compound	space group	case	experimental value	functional	result
beryllium phosphide BeP2	C2/c	-	-	r2SCAN meta-GGA	bulk modulus B 95 GPa
calcium gold silicide Ca2AuSi3	Fmmm	(110) surface plane	-	r2SCAN meta-GGA	surface energy γ 1.07 J m⁻²
6H-SiC	-	-	exciton binding energy 60 meV (6H, approximate value)	the Bethe-Salpeter equation (on r2SCAN's bands)	Eb^BSE (lowest singlet exciton) 0.139 eV; energy difference ΔE between the first non-dark singlet state and the lowest singlet state 139 meV; singlet–triplet energy gap ΔEST 5.0 meV
niobium carbide Nb10C7	C2/m	isolated P impurity	-	r2SCAN meta-GGA	solution energy of P on the C site 0.03 eV; heat of solution of phosphorus on the carbon sublattice at the solubility limit 2.26 eV; relaxation volume of P on the C site 9.1 Å3
hcp Sc	-	(10-10) surface plane	-	r2SCAN+rVV10	surface energy γ 1.41 J m⁻²
strontium hafnium oxide Sr2Hf3O8	C2/m	-	-	B3LYP	magnetic moment 0.00 Bohr magnetons per atom
Gd2Ni2Zn	P4/mbm	-	-	r2SCAN meta-GGA	formation energy from the elements -0.33 eV per atom
mercury cadmium niobium selenide Hg3Cd8NbSe12	P1	-	-	r2SCAN+rVV10	elastic shear modulus 12 GPa; tensile modulus 33 GPa
K2SrTh2Mo6O24	P-1	substitutional Cd impurity at the Sr site	-	the study of a defect (r2SCAN, against HSE06's band edges, with one trapped carrier's self-interaction removed)	mid-gap defect formation energy in the most favourable chemical-potential limit 0.31 eV
Sr-Mg-In compound SrMg2In2	I4/mmm	-	-	r2SCAN meta-GGA	volume 28.0 Å3/atom
cobalt manganese germanide Co2MnGe	P4/mmm	(112) surface plane	-	r2SCAN meta-GGA	surface energy γ 2.03 J m⁻²
hafnium indium nitride Hf2InN	P63/mmc	interstitial F atom	-	r2SCAN meta-GGA	binding energy for single-F insertion 2.34 eV; lattice volume expansion due to a single fluorine interstitial 9.1 Å3; F-induced change in net cell magnetic moment (one atom added) 0.00 μB
Na-Pt-Cu compound NaPtCu	P4/nmm	-	-	r2SCAN+rVV10	elastic shear modulus 13 GPa; tensile modulus 36 GPa
nickel platinum silicide NiPtSi2	Pmc21	-	-	r2SCAN meta-GGA	bulk modulus B 187 GPa
α-SnS	-	-	band gap 1.07 eV (orthorhombic, ceramic)	HSE06 hybrid DFT	calculated VBM–CBM gap 1.16 eV
Rb2C2O4	Pbam	-	-	r2SCAN+rVV10	ρ 3.44 g/cm^3; formation energy with respect to competing phases 30 meV atom⁻¹; cohesive energy (E_coh) 5.24 eV per atom